sillimanite (Al2SiO5), Ni_Al (6-fold site), substitution level 1/8 by EV93 => net magnetic moment of the simulation cell (spin only) 0.997 μ_B, maximum site-projected spin moment 0.842 μ_B
monoclinic Sb2Te5 [C2/m, #12] by r2SCAN+D3(BJ) => Voigt–Reuss–Hill shear modulus 7.40 GPa, Hill-averaged Young's modulus 18.00 GPa, Poisson's ratio (Hill) 0.216
orthorhombic Cu3SbSe4 [Pmm2, #25] by PBEsol => volume per atom 22 Å³/atom; vs measured: Cu3SbSe4 (I-42m): volume 22.59 Å³/atom (diffraction)
orthorhombic TiNbMo14 [Cmmm, #65], Nb_Mo^{×} (site 1 of 6), 32-atom host supercell by PBEsol => DOS within ~0.4 eV of E_F 0.555 states/eV per atom
triclinic Au8Ga2Sb [P-1, #2], Ga_Au^{×} (8-fold site), 33-atom host supercell by HSE06 => DOS within ~0.4 eV of E_F 0.246 states/eV per atom
ZrFe6Ge6 [P6/mmm], (10-11) surface, 11.3 Å film by PBEsol (remark: not the ground state) => surface energy σ 1.7 J m-2
K2LiGaAs2 [Cmce], (110) surface, 4.8 Å film by r2SCAN+rVV10+SOC => surface energy σ 0.5 J m-2
CaF2-type PtAl2, Bi_Pt, substitution level 1/16 by r2SCAN+SOC => DOS within ~0.4 eV of E_F 0.348 states/eV per atom